When wurtzite AlN in P63mc is calculated with HSE06 hybrid DFT, the calculated band gap is 5.6 eV. In experiments on it, the band gap is 6.2 eV (wurtzite, 298 K).

When Cu₂AlGaO₄ in P3̄m1, trigonal is calculated with WC, the calculated band gap is 1.2 eV. Measurements on CuAl0.5Ga0.5O2 (alloy, R-3m) find a band gap of 2.84 eV (optical absorption).

When α-quartz germanium(IV) oxide in P3₂21, trigonal (+2% biaxial strain in the (10-10) plane, other dimensions held) is calculated with HSE06@PBE, the calculated band gap is 5.0 eV. Experimentally, unstrained GeO2 (hexagonal, quartz type, P3121) has a band gap of 6.6 eV.

When ordered VS₀.₅Se₁.₅ in P3m1, trigonal (+2% biaxial strain in the (0001) plane, other dimensions held) is calculated with r2SCAN+rVV10, the calculated band gap is 0.0 eV.

We ran DFT (PBEsol) on Ga3Al3As2Sb4 in Cm (-2.4% biaxial strain in the (100) plane) and found that its calculated band gap is 0.2 eV.

When cubic PbTiO3 in Pm-3m (started as Pmmm) is calculated with GW (G0W0@PBE), the calculated band gap is 2.8 eV.

We ran DFT (PBEsol) on Ag6SnSb in Pmm2 and found that its calculated band gap is 0.0 eV.

We ran DFT-LDA on SnBr2 in Pnma (-2.4% biaxial strain in the (001) plane) and found that its calculated band gap is 2.2 eV. In experiments on unstrained SnBr2 (Pnma), the band gap is 3.5 eV (single crystal, 300 K, optical absorption).

When IrFe₃ in Cmmm, orthorhombic (at 4 GPa) is calculated with LDA (VWN), the calculated band gap is 0.0 eV.

When ordered Ge₀.₅Si₂.₅N₄ in Pm, monoclinic is calculated with HSE06@PBE, the calculated band gap is 5.7 eV.

We ran HSE06 hybrid DFT on H₄ScNF₄ in I4/mcm, tetragonal (at 6 GPa) and found that its calculated band gap is 8.4 eV.

We ran DFT (PBEsol) on GST-124 (GeSb₂Te₄) in I4̄m2, tetragonal (at 2 GPa) and found that its calculated band gap is 0.0 eV.

When InPb in C2/m is calculated with r2SCAN meta-GGA, the calculated band gap is 0.0 eV. In the lab, InPb (phase not stated) shows a band gap of 0 eV (a metal, no gap).

When a sheet of MoS2 (+2.4% biaxial strain in its plane) is calculated with r2SCAN meta-GGA, the calculated band gap is 1.1 eV.

We ran PBE0 on InTaS₂Se₂ in Pm, monoclinic and found that its calculated band gap is 1.2 eV.

When TlCuO in Cmme, orthorhombic is calculated with DFT (PBE), the calculated band gap is 0.0 eV.

We ran DFT-LDA on 2H-tungsten(IV) sulfide in P6₃/mmc, hexagonal (at 0.5 GPa) and found that its calculated band gap is 0.9 eV. In the lab, WS2 (2H, P63/mmc) at ambient pressure shows a band gap of 1.35 eV.

When ordered AlAs₀.₅Sb₀.₅ in P4̄m2, tetragonal (-3% uniaxial strain along [100], other dimensions held) is calculated with GW (G0W0@PBEsol), the calculated band gap is 1.1 eV.

When Al2PAs in R3m (+1% biaxial strain in the (0001) plane, other dimensions held) is calculated with PBE0@PBE, the calculated band gap is 2.8 eV.

When Li₂PdO₂ in Immm, orthorhombic (+3% biaxial strain in the (100) plane) is calculated with PW91, the calculated band gap is 1.1 eV.

When AlGa₂N₃ in P3m1, trigonal is calculated with HSE06@PBE, the calculated band gap is 3.5 eV. Experiment gives AlGa2N3 (alloy, P63mc) a band gap of 4.09 eV (film, photoluminescence peak).

When Hg₄SSe₂Te in P3m1, trigonal (on the lattice of Cd4SSe2Te) is calculated with PBE+D3(BJ), the calculated band gap is 0.0 eV.

When CdZn₃S₂Se₂ in R3m, rhombohedral (+2.4% biaxial strain in the (11-20) plane) is calculated with r2SCAN+D3(BJ), the calculated band gap is 1.5 eV.

When rhombohedral lanthanum aluminium oxide is calculated with r2SCAN meta-GGA, the calculated band gap is 4.6 eV. As measured, it has a band gap of 5.6 eV (single crystal, optical measurement).

When perovskite KNiF3 in Pm-3m is calculated with HSEsol (remark: doubtful), the calculated band gap is 0.0 eV. When it is measured, the band gap is 6.2 eV (cubic perovskite, approximate value).

When ordered ZnS₀.₆Se₀.₄ in Cm, monoclinic is calculated with r2SCAN+rVV10, the calculated band gap is 2.3 eV.

We ran HSE06 hybrid DFT on ScGa3O6 in Cm and found that its calculated band gap is 4.6 eV.

When ZrSSe in P6̄m2, hexagonal is calculated with GFN1-xTB (tight binding) (remark: doubtful: it relaxed to a cell whose proportions differ from the given one's by over 8%), the calculated band gap is 0.0 eV. Experimentally, ZrSSe (P-3m1) has a band gap of 1.46 eV (single crystal, n-type, approximate).

When Al₃Ta₃N₈ in P6̄, hexagonal (at 15 GPa) is calculated with vdW-DF2, the calculated band gap is 0.6 eV.

When Y₂HfNbO₇ in Cm, monoclinic is calculated with HSEsol, the calculated band gap is 0.0 eV.

When AgTaO3 in Pm-3m is calculated with GW (G0W0@LDA), the calculated band gap is 3.0 eV.

We ran HSE06@PBE on silver orthothioarsenite (Ag₃AsS₃) in R3c, rhombohedral (-1.2% biaxial strain in the (0001) plane) and found that its calculated band gap is 1.8 eV. Experiment gives unstrained Ag3AsS3 (proustite, R3c) a band gap of 1.85 eV (powder, diffuse reflectance spectroscopy).